Computed values

According to HSE06 hybrid DFT, BaCd2As2 (I4/mmm, no. 139) has a theoretical least direct gap of 0.64 eV, a density of 6.39 g/cm³ and an energy above competing phases of 71 meV/atom. When BaCd2As2 (CaAl2Si2-type trigonal, P-3m1) is measured, the band gap is 0.4 eV (ceramic, four-probe electrical resistivity versus temperature). At the HSE06 hybrid DFT level, defect chalcopyrite zinc gallium telluride shows a theoretical least direct gap of 1.99 eV. Measurements on it find a band gap of 1.35 eV (defect chalcopyrite, 298 K). At the HSE06 hybrid DFT level, Cs2Ag2ZrTe4 (C222) shows a theoretical least direct gap of 2.41 eV, a density of 5.25 g/cm³ and an energy above competing phases of -54 meV/atom. At the GGA-PBE level, SrAl2Se4 (I-4, no. 82) shows a theoretical least direct gap of 2.92 eV.